First-principles data

r²SCAN run on erbium nickel germanide (ErNiGe) in Pnma finished: G = 66 GPa, Young's modulus (Y) = 168 GPa
r2SCAN, for its lowest face run on intermetallic MnCo₂Al₄ in R3̄m finished: γ_s = 1.92 J/m², work function Φ = 4.10 eV
r²SCAN run on intermetallic MgPd₃ in I4/mmm finished: cell volume per atom = 15 Å³ per atom
r²SCAN run on hcp ruthenium metal in P6₃/mmc finished: incompressibility = 340 GPa [measured: bulk modulus = 320.8 GPa (298 K, isothermal)]
RPBE run on lanthanum rhodium antimonide (LaRh₆Sb₄) in P6̄m2, (202̄1) slab finished: CO adsorption energy (RPBE) = -2.25 eV
HSE run on low-temperature tetragonal La₂CoO₄ finished: cell volume per atom = 14 Å³ per atom [measured: La2CoO4 (Cmce): volume = 13.50 Å³/atom (diffraction)]
r2SCAN, by a search for non-collinear orders run on intermetallic Y₂MnOs₃ in P6₃/mmc finished: total magnetic moment allowing for noncollinear order = 0.00 μB per formula unit
the study of a defect in HSE06 (with r2SCAN's lattice and size correction) run on calcium-ferrite-type CaGa2O4 in Pnma, interstitial Ga finished: HSE06 trap depth of the deepest defect level, relative to the nearest band edge = 1.84 eV
HSE run on barium indium nitride (Ba₃InN) in C2/m finished: calculated band gap = 0.0 eV
r2SCAN, from the Fermi surface run on Ho2Rh3Ga in P-3m1 finished: mean plasma frequency = 2.98 eV
HSE run on Sr3Ga2O6 in R-3 finished: calculated minimum direct band gap = 4.47 eV, volumetric mass density = 4.63 g/cm^3, E_hull (compound itself excluded from the hull) = 45 meV per atom
r²SCAN run on CaGd2Ni2Sn7 in Cmmm finished: volumetric mass density = 7.69 g/cm^3, E_hull (compound itself excluded from the hull) = 47 meV per atom, atomisation energy per atom = 4.00 eV atom⁻¹, DOS at the Fermi level = 0.42 per eV per atom
r²SCAN run on RbBiGeS4 in P21/c finished: magnetic moment per atom = 0.0 Bohr magnetons per atom
r²SCAN run on barium copper telluride (BaCuTe₂) in P4/nmm finished: G = 14 GPa, Young's modulus (Y) = 38 GPa
the study of a defect (r2SCAN, against HSE06's band edges, with one trapped carrier's self-interaction removed) run on Mg3HgS4 in P-43m, interstitial Li finished: mid-gap defect formation energy in the most favourable chemical-potential limit = 0.24 eV, midgap interstitial formation energy E_form relative to the elemental phase = -1.79 eV
a fit to the RPA's screening (on r2SCAN's bands) run on XeTe2O2F10 in P21/c finished: inverse range of the dielectric screening = 1.32 Å⁻¹
GGA-PBEsol run on stannite-type Cu₂CdGeTe₄ finished: incompressibility = 54 GPa
the study of doping limits (r2SCAN+rVV10, against HSE06's band edges) run on magnesium zinc sulfide (MgZn₃S₄) in P4̄3m finished: E_CBM − E_pin for n-type doping = 0.20 eV, Fermi-level limit for hole doping, measured upward from the top of the valence band = -0.08 eV
r²SCAN run on intermetallic RuIn₂ (100) surface in P4/mmm finished: F adsorption energy (r2SCAN) = -0.659 eV
G0W0 with spin-orbit coupling run on calcium bismuth oxide (CaBi₄O₉) in P2/c finished: calculated band gap = 2.3 eV
r²SCAN run on lanthanum gallium tantalum oxide (La₆Ga₁₁TaO₂₈) in C2, (112̄) slab finished: surface energy γ = 1.2 J/m²
r²SCAN run on titanium vanadium oxide (TiV₂O₇) in Pa3̄ (remark: no self-trapped carrier was found) finished: E_ST (electron) = 0.00 eV, self-trapping energy E_ST of an electron polaron on a metal or metalloid atom = 0.00 eV
r²SCAN run on Mg8ZnN6 in P63/mcm, (11-20) surface finished: surface energy γ = 1.3 J/m²
r²SCAN run on hafnium nickel arsenide (Hf₂NiAs) in P2₁/m finished: formation energy from the elements = -0.9 eV atom⁻¹
HSE run on orthorhombic calcium zirconium oxide finished: magnetic moment per atom = 0.0 Bohr magnetons per atom
r²SCAN run on zirconium rhodium nitride (Zr₄Rh₂N) in Fd3̄m, (210) slab finished: surface energy γ = 2.1 J/m²
DD-RSH-CAM, as a correction to r2SCAN run on gallium aluminum nitride (GaAl₃N₄) in Pm, (001) slab finished: E_vac − E_CBM (DD-RSH-CAM) = 1.45 eV, E_vac − E_VBM (DD-RSH-CAM, lowest-energy surface) = 7.17 eV
r2SCAN+D4 run on AlGeSe₃ in P3̄1m finished: G = 18 GPa, Young's modulus (Y) = 46 GPa
HSE06+D3 run on WN₁₆S₁₅F₄₈ in Cm finished: calculated electronic band gap E_g with SOC included = 5.49 eV, volumetric mass density = 2.37 g/cm^3, E_hull (compound itself excluded from the hull) = 492 meV per atom
r2SCAN+rVV10 run on SrSc4Si5O17 in P21/m finished: magnetic moment per atom = 0.0 Bohr magnetons per atom
r²SCAN run on TaPd2Cu in Pmmn finished: cell volume per atom = 15 Å³ per atom
r²SCAN run on intermetallic Na₂AgIn₂ (0001) surface in R3̄m finished: vacuum work function = 2.2 eV